DFT results

| Formula | Symmetry | System | Method | Remark | Result | experiment |
|---|---|---|---|---|---|---|
| A15 V3Pd | Pm-3n | - | r2SCAN meta-GGA | - | crystal density 7.852 g cm⁻³; avg. NN distance rNN 2.464 Å; a 4.786 Å; mean nearest-neighbour (NN) distance of palladium for a coordination number of 12 2.676 Å | a = 4.816 Å (Cr3Si type) |
| B2 N1 P1 | P-4m2 | at 2 GPa | PET-OMAD-S (machine-learned potential) | - | atomic volume 8.5 Å³/atom | - |
| D022-Mn3Ga | - | - | r2SCAN meta-GGA | - | frequency of the lowest Γ-point optical mode (negative values denote imaginary frequencies) 182.5 cm-1 | - |
| Cs1 Cu1 I2 | P4/nmm | - | MS0 | - | average electron effective mass 0.43 mₑ | - |
| Bi1 Ca1 Cl1 O2 | Cmcm | - | GGA-PBEsol | - | formation energy from the elements -2.07 eV per atom | - |
| Na1 Se1 Te1 Y1 | R3m | - | mTASK | - | average electron effective mass 0.52 mₑ | - |
| Mg2NbPd3 | P4/mmm | - | r2SCAN-L | - | atomic volume 15.9 Å³/atom | - |
| Ir1 Pt3 Si8 | Pm-3m | - | DFT-LDA | - | formation energy from the elements -0.56 eV per atom | - |
| C2 Li1 O2 | C2/m | - | MACE-MPA-0 (machine-learned potential) | without LO-TO splitting | maximum zone-center phonon frequency (no LO-TO splitting) 1728 cm-1 | - |
| B4 Cr1 | Immm | - | MS-PBEl | - | atomic volume 7.4 Å³/atom | volume = 7.48 Å³/atom (293 K, diffraction) |
| N3 Ru1 Ta1 V1 | P3 | - | PBEsol+DMFT | - | largest paramagnetic-state d-shell local moment at long times 0.262 μ_B; largest instantaneous d-electron local moment 1.695 μ_B; quasiparticle mass renormalisation 1.240 | - |
| Hf1 S10 Ti4 | C2/m | - | r2SCAN+rVV10 | - | calculated Eg 0.32 eV | - |
| S4 V5 | I4/m | - | r2SCAN meta-GGA | without LO-TO splitting | maximum zone-center phonon frequency (no LO-TO splitting) 421 cm-1 | - |
| O1 Ta1 | Fm-3m | - | r2SCAN meta-GGA | - | formation energy from the elements -0.96 eV per atom | - |
| Ga1 Si1 Sr1 Zn2 | I4mm | +2.4% uniaxial strain along [100] | MS0 | - | DOS near EF (about ±0.2 eV) 0.247 states/eV per atom; elastic strain energy 2.467 meV atom⁻¹; uniaxial stress (tension positive) 2.204 GPa | - |
| SnSe | Fmm2 | at 3 GPa | vdW-DF3-opt2 | - | atomic volume 26.4 Å³/atom | SnSe (Fm-3m) at ambient pressure: volume = 27.27 Å³/atom (diffraction) |
| Nb2RuAl3 | R-3m | - | HSE06 hybrid DFT | without LO-TO splitting | maximum zone-center phonon frequency (no LO-TO splitting) 522 cm-1 | - |
| Al2 In1 P2 Sb1 | Cm | +2.4% uniaxial strain along [100] | r2SCAN meta-GGA | - | elastic strain energy 5.305 meV atom⁻¹; uniaxial stress (tension positive) 2.860 GPa | - |
| S4 V1 Y1 | P-1 | at 1 GPa | HSE06+D3 | - | atomic volume 23.7 Å³/atom | - |
| Ca2 Mg1 Rh2 | Immm | - | optB88-vdW | - | calculated Eg 0.00 eV | - |
| NbPt | P2/m | - | DFT-LDA | - | atomic volume 15.6 Å³/atom | - |
| I3 Sc1 | R-3 | -1.5% biaxial strain in the (0001) plane | r2SCAN+D3(BJ) | - | a 7.082 Å; lattice constant c 20.63 Å; crystal density 4.733 g cm⁻³; avg. NN distance rNN 2.873 Å; minimum distance from I to its nearest neighbors 2.873 Å; longest center-to-vertex distance in the I coordination polyhedron 2.873 Å | unstrained I3 Sc1 (BiI3 type, R-3): a = 7.135, c = 20.36 Å; unstrained I3 Sc1 (R-3): density = 4.65 g/cm³ |
| stannite Cu2CdSiTe4 | - | +3% biaxial strain in the (110) plane | DFT-LDA | - | calculated Eg 0.00 eV | - |
| Al1 Cu2 Ni1 | F-43m | - | GGA-PBEsol | - | formation energy from the elements -0.28 eV per atom | - |
| As1 P3 | R3 | - | HSE06 hybrid DFT | - | calculated Eg 1.76 eV | - |
| O1 Ta6 | C2/m | +2.4% biaxial strain in the (001) plane | SevenNet-0 (machine-learned potential) | - | frequency of the lowest Γ-point optical mode (negative values denote imaginary frequencies) 35.86 cm-1 | - |
| Fe1 Pt4 Rh1 | Amm2 | - | vdW-DF-C09 | - | magnetization M 0.77 μ_B/atom | - |
| Hg5S4Te | R3m | - | GGA-PBEsol | - | Hill shear modulus 14.30 GPa; aggregate Young's modulus Y (VRH) 39.45 GPa; single-crystal elastic constant C11 75.41 GPa; single-crystal elastic constant C12 47.70 GPa; single-crystal elastic constant C13 39.24 GPa; single-crystal elastic constant C33 87.40 GPa | - |
| Ag5Sn | R32 | - | DFT-LDA | - | formation energy from the elements -0.03 eV per atom | - |
| In1 Li1 S2 | P3m1 | - | r2SCAN meta-GGA | - | directional harmonic mean hole mass ⟨1/mh*⟩⁻¹ 0.681 mₑ | - |
| Cl4 O1 W1 | I4 | +1% biaxial strain in the (001) plane | r2SCAN+rVV10 | - | calculated Eg 2.12 eV | - |
| As1 B1 Si2 | I-42d | -1.5% biaxial strain in the (001) plane | PBE0 | - | calculated Eg (direct) 1.274 eV | - |